When Mo3Se4 (R-3) is calculated with r2SCAN, the volume is 22.2 Å3/atom. Measurements on Mo3Se4 (R-3) find a volume of 21.06 Å³/atom (diffraction).